{"compound": "ordered CuIn0.5Al0.5Se2", "space_group": "I-4", "method": "HSE06", "calculated min. direct gap [eV]": 1.48, "calculated SOC-corrected band gap [eV]": 1.40}
{"compound": "SnGe4Te4S", "space_group": "R3m", "method": "HSE06", "calculated min. direct gap [eV]": 0.74, "calculated SOC-corrected band gap [eV]": 0.69}
{"compound": "Cu2InBSe4", "space_group": "I-42m", "method": "HSE06", "calculated min. direct gap [eV]": 0.82, "calculated SOC-corrected band gap [eV]": 0.74}
{"compound": "ordered MgSiAs1.5P0.5", "space_group": "C2", "method": "HSE06", "calculated min. direct gap [eV]": 1.81}
{"compound": "cubic barium stannate", "space_group": "Pm-3m", "method": "HSE06", "calculated min. direct gap [eV]": 2.93, "experimental value": "smallest direct gap 3.5 eV (cubic perovskite, approximate)"}
{"compound": "LaZn3As3", "space_group": "Pnma", "method": "HSE06", "calculated min. direct gap [eV]": 0.60}
{"compound": "NaGeSiN3", "space_group": "Cm", "method": "HSE06+D3", "calculated min. direct gap [eV]": 5.05, "calculated SOC-corrected band gap [eV]": 4.84, "theoretical density [g cm⁻³]": 4.16, "formation energy with respect to competing phases [meV per atom]": 6}
{"compound": "HfP2O6F2", "space_group": "P-3m1", "method": "HSE06", "calculated min. direct gap [eV]": 6.71}
{"compound": "Tl9HoTe6", "space_group": "I4/m", "method": "HSE06", "remark": "4f levels left out", "calculated min. direct gap [eV]": 1.07}
{"compound": "CdBe2Se3", "space_group": "Fdd2", "method": "HSE06", "calculated min. direct gap [eV]": 3.36, "theoretical density [g cm⁻³]": 4.99, "formation energy with respect to competing phases [meV per atom]": 58}
{"compound": "CaAu2O4", "space_group": "I41/a", "method": "HSE06", "calculated min. direct gap [eV]": 3.45, "theoretical density [g cm⁻³]": 9.07, "formation energy with respect to competing phases [meV per atom]": -156}
{"compound": "Ca4Al2Si2O11", "space_group": "C2", "method": "HSE06", "calculated min. direct gap [eV]": 6.61}
{"compound": "Ba2PN3", "space_group": "Cmce", "method": "HSE06", "calculated min. direct gap [eV]": 2.49, "calculated SOC-corrected band gap [eV]": 2.49}
{"compound": "Na2In2GeSe6", "space_group": "Cc", "method": "HSE06", "calculated min. direct gap [eV]": 2.44, "calculated SOC-corrected band gap [eV]": 2.34, "experimental value": "band gap 2.47 eV (powder, UV-vis-NIR diffuse reflectance), optical gap 2.47 eV (at an unstated temperature)"}
{"compound": "TiW2O8", "space_group": "C2/c", "method": "HSE06", "calculated min. direct gap [eV]": 4.02, "theoretical density [g cm⁻³]": 6.92, "formation energy with respect to competing phases [meV per atom]": 136}
{"compound": "coesite (silica)", "space_group": "C2/c", "method": "HSE06", "calculated min. direct gap [eV]": 7.90, "experimental value": "SiO2 (P42/mnm): optical gap 8.75 eV (single crystal, 290 K, optical absorption threshold)"}
{"compound": "Cd4Te3Se", "space_group": "Pmm2", "method": "r²SCAN+rVV10", "calculated min. direct gap [eV]": 0.97}
{"compound": "Pb3Ti2O7", "space_group": "I4/mmm", "method": "HSE06", "calculated min. direct gap [eV]": 3.10}
{"compound": "Ca3Ag2Cl8", "space_group": "C2/m", "method": "HSE06", "calculated min. direct gap [eV]": 4.87}
{"compound": "La2ZrO5", "space_group": "Pnma", "method": "HSE06", "calculated min. direct gap [eV]": 5.64}
{"compound": "In2V2O7", "space_group": "Fd-3m", "method": "HSE06", "calculated min. direct gap [eV]": 2.64, "theoretical density [g cm⁻³]": 6.24, "formation energy with respect to competing phases [meV per atom]": 91}
{"compound": "Rb2SnTe5", "space_group": "I4/mcm", "method": "HSE06", "calculated min. direct gap [eV]": 1.09}
{"compound": "NaBi5Nb4O18", "space_group": "Cm", "method": "HSE06", "calculated min. direct gap [eV]": 4.14, "experimental value": "Na0.5Bi2.5Nb2O9 (alloy, Aurivillius, Cmc21): optical gap 3.46 eV (ceramic, 298 K, Tauc-Lorentz gap, spectroscopic ellipsometry)"}
{"compound": "CdGa4As4Se", "space_group": "R3m", "method": "HSE06", "calculated min. direct gap [eV]": 1.20, "calculated SOC-corrected band gap [eV]": 1.09}